Computed values

According to DFT (PBEsol), strontium zinc oxide (R-3m) (under 6 GPa) has a calculated smallest direct gap of 3.192 eV. Experiment gives SrZnO2 (Pnma) a band gap of 3.95 eV (nanostructure, optical absorption edge).

At the DFT (PBEsol) level, Al2 B1 Ga1 P4 (R3m) (lattice parameters set to GaAl₂BAs₄ values) shows a calculated smallest direct gap of 0.686 eV.

At the v2-sregTM level, Hg2 Mg2 Se3 Te1 (P-4m2) (under biaxial strain of +1.6% in the (100) plane, other dimensions fixed) shows a calculated smallest direct gap of 0.419 eV.

According to DFT (r2SCAN), Cl8 Hg2 Pd1 Rb2 (C2/m) ([010]–[001] shear strain: +2.25%) has a calculated smallest direct gap of 2.040 eV.

According to HSE06+D3, C2HgN2Se2 (P21/c) has a calculated smallest direct gap of 3.411 eV.

According to LDA (VWN), O4 Si1 Sn1 (P2/c) has a calculated smallest direct gap of 2.749 eV.

According to HISS, Cl1 Cs1 F6 (R-3m) (+1% strain applied along the [11-20] axis) has a calculated smallest direct gap of 5.299 eV, an energy relative to the unstrained cell of 0.055 meV/atom and a uniaxial stress, positive in tension of 0.089 GPa.

At the hybrid DFT (HSE06) level, half-Heusler ZrNiGe (F-43m) (biaxially strained by +3% in the (001) plane) shows a calculated smallest direct gap of 1.272 eV, an energy relative to the unstrained cell of 25.72 meV/atom and a mean in-plane stress, positive in tension of 7.948 GPa.

At the DFT (LDA) level, wurtzite BeO (P63mc) (+1% biaxial strain in the (10-10) plane) shows a calculated smallest direct gap of 7.732 eV. In experiments on unstrained BeO (P63mc), the band gap is 10.4 eV.

According to vdW-DF, Ca1 Mg2 Te3 (Immm) has a calculated smallest direct gap of 1.617 eV.

According to DFT (LDA), PbCdSSe (R3m) has a calculated smallest direct gap of 0.770 eV.

According to DD-r2SCANH, CaPbHf2O6 (Imm2) has a calculated smallest direct gap of 5.325 eV.